Simulation summary

- Rb2PdI2Br4 (I4/mmm): r2SCAN+rVV10 r.m.s. amplitude of thermal vibration of Rb along the c-axis at T = 298 K 0.186 Å, u_rms,⊥c(Rb, 298 K) 0.238 Å, r.m.s. amplitude of thermal vibration of Pd along the c-axis at T = 298 K 0.142 Å, u_rms,⊥c(Pd, 298 K) 0.139 Å, r.m.s. amplitude of thermal vibration of I along the c-axis at T = 298 K 0.153 Å, u_rms,⊥c(I, 298 K) 0.177 Å
- Ba2YCu3O6F (Pmmm): r²SCAN (remark: has imaginary modes; without LO-TO splitting) highest Γ-point phonon frequency 618 1/cm
- Ba3WO6 (Fm-3m), holes: r2SCAN with spin–orbit coupling Seebeck coefficient at 900 K and a carrier concentration of 1e+18 cm⁻³ 913 uV/K, Seebeck coefficient at 900 K and a carrier concentration of 1e+19 cm⁻³ 715 uV/K, Seebeck coefficient at 900 K and a carrier concentration of 1e+20 cm⁻³ 516 uV/K, Seebeck coefficient at 900 K and a carrier concentration of 1e+21 cm⁻³ 317 uV/K
- Cu2MgSiSe4 (I-42m): r²SCAN (remark: signs depend on the cell's orientation) piezoelectric strain constant d14 -2.7 pC/N, piezoelectric strain constant d36 -4.5 pC/N
- D023 MnPd3: PBEsol electron-phonon resistivity at 300 K 17 μΩ cm
- FeTaO4 (Pbcn): r2SCAN+U max. phonon frequency 873 1/cm, average phonon frequency ⟨ω⟩ 372 1/cm, first-moment Debye temperature 713 K, maximum phonon gap 0 1/cm, zero-point energy (ZPE) 69.1 meV atom⁻¹, isochoric specific heat capacity (298 K) 0.375 J g⁻¹ K⁻¹
- Ba4Bi2O (I4mm): r2SCAN+rVV10 and r2SCAN Fröhlich polaron constant α of conduction electrons 0.909, electron-polaron binding energy Eb 17 meV, electron effective mass including polaronic renormalisation 0.25 mₑ, hole Fröhlich parameter αh 1.12, Eb (hole polaron) 22 meV, polaron effective mass mp* (holes) 0.40 mₑ
- hexagonal europia: r²SCAN (remark: without LO-TO splitting) highest Γ-point phonon frequency 431 1/cm [expt.: Eu2O3 (Ia-3): highest zone-centre phonon = 559 cm⁻¹ (powder, Raman)]
- ScGeNbO6 (P42nm), at 300 K: r²SCAN lattice thermal conductivity along the a axis 9.6 W/(m K), b-direction phonon thermal conductivity kph 9.6 W/(m K), κL along c 8.7 W/(m K)
- ThPtGa (P-62m): r²SCAN resistivity temperature coefficient α at 300 K 0.34 % per K, 77 K resistivity 9.2 μΩ cm, resistivity of a 8 nm nanowire along the most favorable of the three axes at 300 K 50 μΩ cm, current-weighted carrier mean free path ℓ (300 K) 8.5 nm, Drude momentum relaxation time at 300 K 14 fs, κe (Wiedemann–Franz, 300 K) 17 W/(m K)
- Sc2P3N7 (P-42_1m), electrons: r2SCAN with spin–orbit coupling Seebeck coefficient at 900 K and a carrier concentration of 1e+18 cm⁻³ -676 uV/K, Seebeck coefficient at 900 K and a carrier concentration of 1e+19 cm⁻³ -478 uV/K, Seebeck coefficient at 900 K and a carrier concentration of 1e+20 cm⁻³ -284 uV/K, Seebeck coefficient at 900 K and a carrier concentration of 1e+21 cm⁻³ -112 uV/K
- AgW(PO4)2 (C2/m): r2SCAN+U and HSE06 static dielectric constant κ 9
- Rb2PbO3 (Cmc2_1), electrons: HSE06 with spin–orbit coupling Seebeck coefficient at 300 K and a carrier concentration of 1e+18 cm⁻³ -399 uV/K, Seebeck coefficient at 300 K and a carrier concentration of 1e+19 cm⁻³ -209 uV/K, Seebeck coefficient at 300 K and a carrier concentration of 1e+20 cm⁻³ -68 uV/K
- Ca3AlSb3 (Pnma), at T = 300 K: r2SCAN+rVV10 intragrain lattice thermal conductivity along a for a grain size of 100 nm 1.3 W/(m K), intragranular κ_lat along the b axis (grain size 100 nm) 2.0 W/(m K), intragranular κ_lat along the c axis (grain size 100 nm) 0.86 W/(m K)
- Cu3TaTeSe2S (Cm): r²SCAN root-mean-square displacement of copper atoms along a at 298 K 0.120 Å, √⟨u_b²⟩ of Cu at 298 K 0.119 Å, r.m.s. amplitude of thermal vibration of Cu along the c-axis at T = 298 K 0.119 Å, root-mean-square displacement of tantalum atoms along a at 298 K 0.081 Å, √⟨u_b²⟩ of Ta at 298 K 0.080 Å, r.m.s. amplitude of thermal vibration of Ta along the c-axis at T = 298 K 0.080 Å
- YAlC (Cmcm): r2SCAN+rVV10 frequency-pressure slope of the highest phonon mode 6.7 cm-1/GPa, Gruneisen parameter of the highest phonon mode 1.17, lowest mode Grüneisen parameter γi, excluding modes below 50 cm-1 0.58, K 105 GPa